First-principles data

When Cd1 Na2 O2 [I4/mmm] is calculated with PBEsol+D3, the volume per atom is 14.8 Å³ per atom.
When Ag4 Ga1 In1 Li2 [P4/mmm] is calculated with PET-OMat-S (machine-learned potential), the frequency of the lowest Γ-point optical mode (negative values denote imaginary frequencies) is 41.91 cm^-1.
We ran DFT-PBEsol on P1 Rb2 Sb1 Sn2 [P3m1] and found that its elastic Debye temperature θD is 187.0 K.
We ran DFT-PBEsol on Al2 Bi1 P1 [I-42d] and found that its bulk elastic modulus is 62 GPa.
When Pd1 Ta1 [P4/nmm] (uniaxial strain ε = +0.8% along [100]) is calculated with DFT-PBEsol, the density of states N(E) averaged over approximately EF ± 0.2 eV is 0.551 states/eV per atom, the average band velocity magnitude at EF is 4.468 10⁵ m/s, the E(ε) − E(0) is 0.378 meV per atom and the uniaxial stress (tension positive) is 0.820 GPa.
We ran AM05 on CsRbLi4Sb2 [Pmm2] and found that its calculated band-gap energy is 0.83 eV.
We ran DFT (r2SCAN) on LuCoPO [P4/nmm] (+1.5% biaxial strain in the (001) plane, other dimensions held) and found that its net magnetization is 0.13 μ_B/atom.
When Al3 Ta1 [P6_3/mmc] is calculated with vdW-DF3-opt2 (remark: doubtful), the density of states N(E) averaged over approximately EF ± 0.2 eV is 0.425 states/eV per atom.
When Cu1 V2 [P2_1/m] is calculated with DFT-PBEsol, the bulk elastic modulus is 188 GPa.
We ran TM on Cd3Cu3S2Se4 [P-3m1] (remark: doubtful) and found that its density of states N(E) averaged over approximately EF ± 0.4 eV is 0.353 states/eV per atom.
When Ba1 Ga1 Pt1 Sr1 [R3m] (under 2 GPa pressure) is calculated with HSE03, the frequency of the lowest Γ-point optical mode (negative values denote imaginary frequencies) is 55.55 cm^-1.
We ran hybrid DFT (HSE06) on In1 N4 Sc1 Y2 [I4/mmm] (under 9 GPa pressure) and found that its calculated minimum direct band gap is 1.869 eV.
We ran vdW-DF-cx on Ir2 Sn2 Zn1 [P-3m1] (in the MgIr2Sn2 lattice) and found that its density of states N(E) averaged over approximately EF ± 0.2 eV is 0.479 states/eV per atom.
We ran PBEsol+DMFT on C1 La2 Ni1 Zn1 [P4/mmm] and found that its maximum dynamically screened moment of a d shell in the paramagnetic state is 0.079 Bohr magnetons, its max. instantaneous d moment is 1.103 Bohr magnetons and its quasiparticle mass renormalisation is 1.086.
When Ag2CdGeSe2Te2 [C2] (+0.5% uniaxial strain along [010]) is calculated with M06-SX, the calculated minimum direct band gap is 0.861 eV.
When Na3N [Pm-3m] is calculated with DFT (LDA), the volume per atom is 24.6 Å³ per atom. In experiments on it, the volume is 26.37 Å³/atom (293 K, diffraction).
We ran DFT-PBEsol on Bi1 Li1 Sr1 [P4/nmm] and found that its C13 is 21.41 GPa, its C33 is 42.88 GPa, its C44 is 23.12 GPa, its Poisson's ratio (Hill) is 0.216, its speed of sound (longitudinal, polycrystalline) is 3.243 km s⁻¹ and its S-wave velocity of the polycrystalline material is 1.952 km s⁻¹.
We ran DFT (LDA) on Al1 Nb1 O4 [P2/c] (remark: doubtful) and found that its reciprocal of the direction-averaged inverse hole effective mass is 2.007 mₑ.
We ran PBEsol+DMFT on Fe1 Ta2 Zn3 [R-3m] (remark: not the ground state) and found that its maximum dynamically screened moment of a d shell in the paramagnetic state is 1.008 Bohr magnetons, its max. instantaneous d moment is 1.971 Bohr magnetons and its quasiparticle mass renormalisation is 1.670.
We ran AM05 on Ni2 Ru1 Si3 [P4/mmm] (remark: doubtful: it includes the strain energy of another functional's geometry) and found that its formation energy per atom is -0.54 eV atom⁻¹.
When As1 I1 Se2 Sr4 [P2/m] is calculated with PET-OMat-S+D3(BJ) (machine-learned potential), the volume per atom is 32.1 Å³ per atom.
When C2 Mo1 Y1 [P6_3/mmc] is calculated with hybrid DFT (HSE06) (remark: without LO-TO splitting), the top zone-centre optical mode is 635 cm^-1.
When Ru2 Si4 Ti1 V1 [P4/mmm] is calculated with hybrid DFT (HSE06), the C44 is 1.17 GPa, the Poisson's ratio (Hill) is 0.450, the speed of sound (longitudinal, polycrystalline) is 6.093 km s⁻¹, the S-wave velocity of the polycrystalline material is 1.843 km s⁻¹ and the elastic Debye temperature θD is 267.2 K.
When Ag1 B2 Li1 S4 [I-4] is calculated with DFT (r2SCAN), the frequency of the lowest Γ-point optical mode (negative values denote imaginary frequencies) is 86.37 cm^-1.
We ran HISS on tetragonal WO3 [P4/ncc] (+2% biaxial strain in the (001) plane) and found that its highest Γ-point phonon frequency of the simulation cell is 1123 cm^-1, its E(ε) − E(0) is 11.76 meV per atom and its direction-averaged in-plane stress σip (positive for tension) is 8.446 GPa.
When Cu1 Nb4 [Fmmm] is calculated with PET-OMAD-S (machine-learned potential), the bulk elastic modulus is 152 GPa.
When Hg1 Mg2 Pb1 Te4 [P3m1] is calculated with DFT-PBEsol (remark: without LO-TO splitting), the top zone-centre optical mode is 248 cm^-1.
We ran DFT-PBEsol on N4 Nb1 Ti3 [Pmmm] and found that its formation energy per atom is -1.74 eV atom⁻¹.
We ran r2SCAN+rVV10 on S2 Te2 Ti1 W1 [P3m1] and found that its density of states N(E) averaged over approximately EF ± 0.2 eV is 0.277 states/eV per atom.
When In2 Ir1 Li1 [Fm-3m] is calculated with DFT-PBEsol, the volume per atom is 16.7 Å³ per atom. Experimentally, In2 Ir1 Li1 (Fm-3m) has a volume of 16.88 Å³/atom (diffraction).
We ran MACE-MPA-0 (machine-learned potential) on Be1 Hg3 S4 [I-42m] and found that its formation energy per atom is -0.34 eV atom⁻¹.
When Ca2AuO2Br [R-3m] (-1.5% biaxial strain in the (0001) plane) is calculated with DFT-PBEsol, the E(ε) − E(0) is 3.484 meV per atom and the direction-averaged in-plane stress σip (positive for tension) is -1.953 GPa.